DFT results

* CuZrMg2 [P4/mmm, tetragonal]: LDA density of states N(E) averaged over approximately EF ± 0.2 eV 0.643 states/eV per atom, avg. Fermi velocity vF 5.113 10⁵ m/s
* RuScSr2O6 [Fm-3m, cubic]: LDA (remark: not the ground state) density of states N(E) averaged over approximately EF ± 0.2 eV 0.506 states/eV per atom, spin polarization P close to the Fermi level 10.74 %, largest on-site spin moment 0.874 Bohr magnetons [lab value: RuScSr2O6 (P21/c): ordered moment 1.97 μB (for Ru, 3 K, neutron powder diffraction)]
* PtZnSi [F-43m]: vdW-DF-cx density of states N(E) averaged over approximately EF ± 0.2 eV 0.384 states/eV per atom, avg. Fermi velocity vF 10.22 10⁵ m/s
* MgSc2Zn [P4mm]: r2SCAN+SOC density of states N(E) averaged over approximately EF ± 0.2 eV 0.983 states/eV per atom, avg. Fermi velocity vF 3.121 10⁵ m/s
* Ga2CrS4 [P-3m1, trigonal]: r²SCAN density of states N(E) averaged over approximately EF ± 0.2 eV 0.507 states/eV per atom, spin polarization P close to the Fermi level 78.14 %, largest on-site spin moment 3.643 Bohr magnetons
* La2InSn [P4/mmm], on the lattice of La2InGa: SCAN density of states N(E) averaged over approximately EF ± 0.2 eV 0.915 states/eV per atom, avg. Fermi velocity vF 3.597 10⁵ m/s
* Sn2Hf [I4/mcm, tetragonal]: HSE06 density of states N(E) averaged over approximately EF ± 0.2 eV 0.414 states/eV per atom
* FeCo4Ge3 [P4/mmm]: r²SCAN density of states N(E) averaged over approximately EF ± 0.2 eV 0.288 states/eV per atom, spin polarization P close to the Fermi level 15.59 %, VRH shear modulus G 42.98 GPa, Young's modulus (Voigt–Reuss–Hill average) 119.4 GPa, elastic stiffness constant C11 263.6 GPa, elastic stiffness constant C12 142.9 GPa
* Ti2NbZn [I4/mmm]: HSE06 density of states N(E) averaged over approximately EF ± 0.2 eV 0.777 states/eV per atom, avg. Fermi velocity vF 3.666 10⁵ m/s
* CuAg2SiTe4 [I-42m, tetragonal], uniaxial [001] strain of +2%: LDA density of states N(E) averaged over approximately EF ± 0.2 eV 0.474 states/eV per atom
* Cd3Sb2 [P-3m1, trigonal]: OFR2 density of states N(E) averaged over approximately EF ± 0.2 eV 0.317 states/eV per atom
* Al4Ru5Ta [P4/mmm, tetragonal]: TPSS density of states N(E) averaged over approximately EF ± 0.2 eV 0.592 states/eV per atom
* Ni5Ge [Cmmm, orthorhombic]: rev-vdW-DF2 density of states N(E) averaged over approximately EF ± 0.2 eV 1.286 states/eV per atom, spin polarization P close to the Fermi level -20.90 %, largest on-site spin moment 0.139 Bohr magnetons
* CuSi2 [P4/mmm, tetragonal]: GGA-PBEsol density of states N(E) averaged over approximately EF ± 0.2 eV 0.312 states/eV per atom, avg. Fermi velocity vF 12.02 10⁵ m/s
* GaAuCa4 [P4/mmm, tetragonal], lattice parameters set to Sr4AuGa values: WC density of states N(E) averaged over approximately EF ± 0.2 eV 0.702 states/eV per atom
* In4N3P [P3m1]: r2SCAN+SOC density of states N(E) averaged over approximately EF ± 0.2 eV 0.086 states/eV per atom
* L21 Ru2TiGe, +5.4% [110]/[001] shear strain: OFR2 density of states N(E) averaged over approximately EF ± 0.2 eV 0.064 states/eV per atom, E_strain 15.64 meV atom⁻¹, τ 6.723 GPa
* CrNb3 [Immm, orthorhombic]: r²SCAN density of states N(E) averaged over approximately EF ± 0.2 eV 1.030 states/eV per atom, avg. Fermi velocity vF 4.137 10⁵ m/s
* Hf5Cr [P4/mmm]: PBEsol+SOC density of states N(E) averaged over approximately EF ± 0.2 eV 1.398 states/eV per atom, largest on-site spin moment 1.931 Bohr magnetons, maximum absolute m_orb over all atomic sites 0.115 Bohr magnetons
* ZnLa [Pm-3m, cubic], lattice parameters set to LuZn values: GGA-PBEsol density of states N(E) averaged over approximately EF ± 0.2 eV 0.839 states/eV per atom, avg. Fermi velocity vF 5.714 10⁵ m/s
* CuRu2W [Fm-3m, cubic]: r2SCAN+rVV10 density of states N(E) averaged over approximately EF ± 0.2 eV 1.050 states/eV per atom, avg. Fermi velocity vF 3.138 10⁵ m/s
* Co2PtPdSi2 [P4mm], +0.75% uniaxial strain along [110]: SCAN density of states N(E) averaged over approximately EF ± 0.2 eV 0.671 states/eV per atom
* Mo3TaN4 [P-3m1, trigonal]: LDA (VWN) density of states N(E) averaged over approximately EF ± 0.2 eV 0.372 states/eV per atom
* Cd4PdY [F-43m, cubic], lattice parameters set to YPdAu4 values: GGA-PBEsol density of states N(E) averaged over approximately EF ± 0.2 eV 0.671 states/eV per atom, Drude ħω_p (rms average over x, y and z) 3.546 eV, orientationally averaged ρλ figure of merit 15.63 10⁻¹⁶ Ω m²
* Rh5Pt [P4/mmm]: GGA-PBEsol density of states N(E) averaged over approximately EF ± 0.2 eV 1.378 states/eV per atom, Drude ħω_p (rms average over x, y and z) 8.803 eV, intraband plasma energy for polarisation parallel to the basal plane 9.010 eV, Drude plasma frequency for light polarized along c 8.375 eV, orientationally averaged ρλ figure of merit 3.660 10⁻¹⁶ Ω m², bulk resistivity × MFP, basal plane 3.470 10⁻¹⁶ Ω m²
* Nb4CN3 [Pm, monoclinic]: TM density of states N(E) averaged over approximately EF ± 0.2 eV 0.448 states/eV per atom
* ZnPdZrMg [F-43m, cubic]: HSE06 density of states N(E) averaged over approximately EF ± 0.2 eV 0.389 states/eV per atom, avg. Fermi velocity vF 4.971 10⁵ m/s
* ZnNiAgSr [R3m, rhombohedral]: HSE06 density of states N(E) averaged over approximately EF ± 0.2 eV 0.393 states/eV per atom, avg. Fermi velocity vF 6.680 10⁵ m/s
* SnZnSe [P3m1, trigonal]: HSE06 density of states N(E) averaged over approximately EF ± 0.2 eV 0.307 states/eV per atom, avg. Fermi velocity vF 8.980 10⁵ m/s, VRH shear modulus G 22.86 GPa, Young's modulus (Voigt–Reuss–Hill average) 59.69 GPa, elastic stiffness constant C11 82.32 GPa, elastic stiffness constant C12 24.73 GPa
* AlPdNb [P63/mmc, hexagonal]: rSCAN density of states N(E) averaged over approximately EF ± 0.2 eV 0.662 states/eV per atom
* Al2CdBaSi [Imm2, orthorhombic]: WC density of states N(E) averaged over approximately EF ± 0.2 eV 0.269 states/eV per atom
* SiGe4C [P3m1], at 3 GPa: GFN1-xTB (tight binding) density of states N(E) averaged over approximately EF ± 0.2 eV 0.114 states/eV per atom